Calculated properties

1. TaNbCu3Al3 (P4mm): r²SCAN+D3(BJ)-ATM calculated band gap 0.00 eV
2. tetragonal Nb2Ti (I4/mmm, #139): DFT (PBEsol) resistivity times mean free path, ρλ (in the basal plane) 4.307 10⁻¹⁶ Ω m², resistivity times mean free path, ρλ (along c) 6.934 10⁻¹⁶ Ω m²
3. hcp gold (P6_3/mmc, #194), -0.5% uniaxial strain along [11-20]: hybrid DFT (HSE06) volume 17.7 Å³ per atom; vs lab value: unstrained Au (P63/mmc): volume = 17.77 Å³/atom (diffraction)
4. cubic SnNi4Ag (F-43m, #216): hybrid DFT (HSE06) volume 13.1 Å³ per atom